DFT results

r2SCAN+D3(BJ) gives ordered AgBr1.5Cl0.5 (Pm) (remark: without LO-TO splitting) a highest optical phonon frequency at Γ of 231 cm^-1. DFT (r2SCAN) predicts that CuIn3P2Se2 (P-4m2) (remark: without LO-TO splitting) has a highest optical phonon frequency at Γ of 329 cm^-1. rVV10 predicts that WVS3Se (P3m1) (+1.5% equibiaxial strain in (0001)) (remark: without LO-TO splitting) has a highest optical phonon frequency at Γ of 388 cm^-1. PET-MAD-S 1.6 (machine-learned potential) gives NaAlSiO4 (I-4) (remark: without LO-TO splitting) a highest optical phonon frequency at Γ of 960 cm^-1. r2SCAN+D3(BJ)-ATM predicts that NaLuBi2O6 (R3) (remark: without LO-TO splitting) has a highest optical phonon frequency at Γ of 555 cm^-1. DFT-PBEsol gives ZnO (P3m1) (remark: without LO-TO splitting) a highest optical phonon frequency at Γ of 543 cm^-1. Measurements on ZnO (P63mc) find a highest zone-centre phonon of 552 cm⁻¹ (the silent B1 mode, at 10 K, by inelastic neutron scattering, on a single crystal). DFT (r2SCAN) predicts that chalcopyrite MgSiP2 (I-42d) (-2% uniaxial strain along [110]) (remark: without LO-TO splitting) has a highest optical phonon frequency at Γ of 483 cm^-1. DFT (r2SCAN) predicts that ZrCuSn (P63mc) (remark: without LO-TO splitting) has a highest optical phonon frequency at Γ of 211 cm^-1. PET-MAD-S 1.6 (machine-learned potential) predicts that Ti5Pt3 (Cmmm) (remark: without LO-TO splitting) has a highest optical phonon frequency at Γ of 293 cm^-1. DFT-PBEsol predicts that SrIrCoB2 (I-4m2) (remark: without LO-TO splitting) has a highest optical phonon frequency at Γ of 679 cm^-1. PET-OMAD-S (machine-learned potential) gives PdAg7 (Fm-3m) (remark: without LO-TO splitting) a highest optical phonon frequency at Γ of 187 cm^-1. Tersoff (force field) predicts that Si3C (C2/m) (+1.5% biaxial strain in the (001) plane, other dimensions held) (remark: without LO-TO splitting) has a highest optical phonon frequency at Γ of 1127 cm^-1. LC-ωPBE predicts that RbK2ReO4 (I-4) (+1.6% equibiaxial strain in (001)) (remark: without LO-TO splitting) has a highest optical phonon frequency at Γ of 904 cm^-1. SevenNet-0+D3(BJ) (machine-learned potential) predicts that BiSI (P3m1) (remark: without LO-TO splitting) has a highest optical phonon frequency at Γ of 218 cm^-1. In the lab, BiSI (Pnma) shows a highest zone-centre phonon of 284 cm⁻¹ (film, Raman). hybrid DFT (HSE06) predicts that Ga2Al2P3Sb (C2) (at 3 GPa) (remark: without LO-TO splitting) has a highest optical phonon frequency at Γ of 460 cm^-1. PBEsol+D3 predicts that BiSeO (I4/mmm) (remark: without LO-TO splitting) has a highest optical phonon frequency at Γ of 411 cm^-1. PET-OMat-S (machine-learned potential) gives MgHfBi (P4/nmm) (remark: without LO-TO splitting) a highest optical phonon frequency at Γ of 229 cm^-1. N12 predicts that kotulskite (PdTe) (+1% (0001) biaxial strain, out-of-plane dimension fixed) (remark: without LO-TO splitting) has a highest optical phonon frequency at Γ of 183 cm^-1. hybrid DFT (HSE06) gives Ba2CuSi (R3m) (remark: without LO-TO splitting) a highest optical phonon frequency at Γ of 227 cm^-1. r2SCAN+D3(BJ) predicts that InGaS2Se (Cmc21) (remark: without LO-TO splitting) has a highest optical phonon frequency at Γ of 387 cm^-1. HSE12s+SOC predicts that L10 VPt (+2% equibiaxial strain in (001)) (remark: without LO-TO splitting) has a highest optical phonon frequency at Γ of 245 cm^-1. r2SCAN+rVV10 predicts that ZrHf2SSe5 (P3m1) (P = 0.5 GPa) (remark: without LO-TO splitting) has a highest optical phonon frequency at Γ of 321 cm^-1. SevenNet-l3i5 (machine-learned potential) predicts that Hf2TiZr6Ag3 (Cmmm) (+3% equibiaxial strain in (001)) (remark: without LO-TO splitting) has a highest optical phonon frequency at Γ of 193 cm^-1. PET-OMAD-S (machine-learned potential) predicts that CaAg2Ge (R-3m) (remark: without LO-TO splitting) has a highest optical phonon frequency at Γ of 206 cm^-1. DFT-PBEsol predicts that TaW5Mo2 (I4/mmm) (remark: without LO-TO splitting) has a highest optical phonon frequency at Γ of 262 cm^-1. PET-OMat-S (machine-learned potential) gives SrV2O6 (C2/m) (remark: without LO-TO splitting) a highest optical phonon frequency at Γ of 958 cm^-1. PET-OMat-S (machine-learned potential) gives ZrCdNAs (R-3m) (remark: without LO-TO splitting) a highest optical phonon frequency at Γ of 540 cm^-1. HISS gives ordered MgS0.8Te0.2 (I-4m2) (+2.25% equibiaxial strain in (001)) (remark: without LO-TO splitting) a highest optical phonon frequency at Γ of 383 cm^-1. DFT-PBEsol predicts that Li2BaSrP2 (P-3m1) (remark: without LO-TO splitting) has a highest optical phonon frequency at Γ of 388 cm^-1. hybrid DFT (HSE06) gives Fr4CuBr3 (Cmmm) (remark: without LO-TO splitting) a highest optical phonon frequency at Γ of 75 cm^-1. DFT-PBEsol gives KNa2P (Pmmn) (+1.5% equibiaxial strain in (001)) (remark: without LO-TO splitting) a highest optical phonon frequency at Γ of 226 cm^-1. HSE12s gives PdPt (C2/m) (remark: without LO-TO splitting) a highest optical phonon frequency at Γ of 216 cm^-1.